{"compound": "cubic Al3Cr", "space_group": "No. 221", "system": "lattice fixed to that of CrIr3", "method": "GGA-PBE", "lowest zone-center optical phonon frequency (negative if imaginary) [cm⁻¹]": 250.6}
{"compound": "Rh3Ge", "space_group": "Pm-3m", "method": "DFT-LDA", "lowest zone-center optical phonon frequency (negative if imaginary) [cm⁻¹]": 118.0}
{"compound": "cubic FeMgCaH6", "space_group": "No. 216", "method": "GGA-PBE", "lowest zone-center optical phonon frequency (negative if imaginary) [cm⁻¹]": 175.3}
{"compound": "monoclinic Al2Ga5InSb8", "space_group": "No. 8", "method": "PET-OMat-S+D3(BJ) (machine-learned potential)", "lowest zone-center optical phonon frequency (negative if imaginary) [cm⁻¹]": 26.54}
{"compound": "Pb3HfNb2O9", "space_group": "Cmmm", "method": "MACE-MPA-0 (machine-learned potential)", "lowest zone-center optical phonon frequency (negative if imaginary) [cm⁻¹]": -60.07}
{"compound": "AlB2-type HfB2", "system": "+3% strain applied along the [0001] axis", "method": "GGA-PBEsol", "lowest zone-center optical phonon frequency (negative if imaginary) [cm⁻¹]": 430.3}
{"compound": "hexagonal NaPd2", "space_group": "No. 194", "method": "PET-MAD-S 1.6 (machine-learned potential)", "lowest zone-center optical phonon frequency (negative if imaginary) [cm⁻¹]": 32.07}
{"compound": "trigonal Ta3HfC2N2", "space_group": "No. 156", "method": "SevenNet-l3i5 (machine-learned potential)", "lowest zone-center optical phonon frequency (negative if imaginary) [cm⁻¹]": 51.13}
{"compound": "monoclinic TiSi3O8", "space_group": "No. 12", "method": "GGA-PBE", "lowest zone-center optical phonon frequency (negative if imaginary) [cm⁻¹]": 125.6, "mean clamped-ion dielectric constant": 4.587}
{"compound": "tetragonal Al2CuIr", "space_group": "No. 123", "method": "GGA-PBE", "lowest zone-center optical phonon frequency (negative if imaginary) [cm⁻¹]": 97.88}
{"compound": "InAl2NP2", "space_group": "P3m1", "method": "revPBE+D3(BJ)", "lowest zone-center optical phonon frequency (negative if imaginary) [cm⁻¹]": 54.37}
{"compound": "tetragonal Tl2SiBrI5", "space_group": "No. 107", "method": "GGA-PBEsol", "lowest zone-center optical phonon frequency (negative if imaginary) [cm⁻¹]": -27.04}
{"compound": "GaSe", "system": "2D form, biaxial in-plane strain ε = -0.8%", "method": "MACE-MPA-0 (machine-learned potential)", "lowest zone-center optical phonon frequency (negative if imaginary) [cm⁻¹]": 57.69}
{"compound": "trigonal GaInN2", "space_group": "No. 156", "system": "under 6 GPa", "method": "GFN1-xTB (tight binding)", "lowest zone-center optical phonon frequency (negative if imaginary) [cm⁻¹]": 74.99}
{"compound": "Ni3Au2Cd3", "space_group": "Pmmm", "method": "GGA-PBE", "lowest zone-center optical phonon frequency (negative if imaginary) [cm⁻¹]": 56.29}
{"compound": "rhombohedral Sn2Si3CGe4", "space_group": "No. 160", "method": "GFN1-xTB (tight binding)", "lowest zone-center optical phonon frequency (negative if imaginary) [cm⁻¹]": 15.62}
{"compound": "B1 AlN", "system": "(110) plane strained biaxially by -1.5%", "method": "MEAM (force field)", "lowest zone-center optical phonon frequency (negative if imaginary) [cm⁻¹]": 453.0}
{"compound": "rhombohedral ZnPbSeTe", "space_group": "No. 160", "method": "PET-OMat-S (machine-learned potential)", "lowest zone-center optical phonon frequency (negative if imaginary) [cm⁻¹]": 22.83}
{"compound": "GaS", "system": "2D form", "method": "MS2", "lowest zone-center optical phonon frequency (negative if imaginary) [cm⁻¹]": 69.38}
{"compound": "tetragonal Bi2O2Se", "space_group": "No. 139", "system": "-1.5% strain applied along the [001] axis", "method": "PBE+D3(BJ)", "lowest zone-center optical phonon frequency (negative if imaginary) [cm⁻¹]": 44.64}
{"compound": "rhombohedral FeAgAsCl", "space_group": "No. 160", "method": "MACE-MPA-0 (machine-learned potential)", "remark": "not the ground state; doubtful: it relaxed to a cell whose proportions differ from the given one's by over 8%", "lowest zone-center optical phonon frequency (negative if imaginary) [cm⁻¹]": 22.21}
{"compound": "rhombohedral HgPbAsBr", "space_group": "No. 160", "method": "PET-OMAD-S (machine-learned potential)", "lowest zone-center optical phonon frequency (negative if imaginary) [cm⁻¹]": 21.32}
{"compound": "monoclinic PtPdGeSi", "space_group": "No. 6", "method": "PET-OMat-S (machine-learned potential)", "lowest zone-center optical phonon frequency (negative if imaginary) [cm⁻¹]": 54.29}
{"compound": "monoclinic PbGe2SiTe5", "space_group": "No. 8", "method": "MACE-MPA-0 (machine-learned potential)", "lowest zone-center optical phonon frequency (negative if imaginary) [cm⁻¹]": -192.8}
{"compound": "rhombohedral ScGaIn3N5", "space_group": "No. 160", "method": "PET-OMat-S (machine-learned potential)", "lowest zone-center optical phonon frequency (negative if imaginary) [cm⁻¹]": 55.93}
{"compound": "Sr2GaNbO6", "space_group": "P4/mmm", "method": "SevenNet-l3i5 (machine-learned potential)", "lowest zone-center optical phonon frequency (negative if imaginary) [cm⁻¹]": -89.12}
{"compound": "rhombohedral Ag5Ge2", "space_group": "No. 166", "method": "MACE-MPA-0 (machine-learned potential)", "lowest zone-center optical phonon frequency (negative if imaginary) [cm⁻¹]": 50.08}
{"compound": "rhombohedral AlGaN2", "space_group": "No. 166", "system": "under 12 GPa", "measured": "Al0.5Ga0.5N (alloy, P63mc): electronic permittivity = 4.4 (film, in the basal plane, infrared ellipsometry)", "method": "GGA-PBEsol", "lowest zone-center optical phonon frequency (negative if imaginary) [cm⁻¹]": 219.2, "mean clamped-ion dielectric constant": 6.055, "n_avg (long-wavelength limit, mean over directions)": 2.461, "extraordinary minus ordinary refractive index": 0.012}
{"compound": "hexagonal GaSc7N8", "space_group": "No. 187", "method": "PET-OMAD-S (machine-learned potential)", "lowest zone-center optical phonon frequency (negative if imaginary) [cm⁻¹]": 100.1}
{"compound": "orthorhombic AlIn2P2Sb", "space_group": "No. 44", "system": "+1.5% biaxial (100) strain at constant perpendicular cell length", "method": "PET-OMAD-S (machine-learned potential)", "lowest zone-center optical phonon frequency (negative if imaginary) [cm⁻¹]": 55.28}
{"compound": "rhombohedral Ga4P2AsSb", "space_group": "No. 160", "method": "GFN1-xTB (tight binding)", "lowest zone-center optical phonon frequency (negative if imaginary) [cm⁻¹]": 29.83}
{"compound": "CdHgSTe", "space_group": "P3m1", "system": "+1.6% biaxial strain in the (0001) plane, other dimensions held", "method": "PET-OMat-S+D3(BJ) (machine-learned potential)", "lowest zone-center optical phonon frequency (negative if imaginary) [cm⁻¹]": 16.17}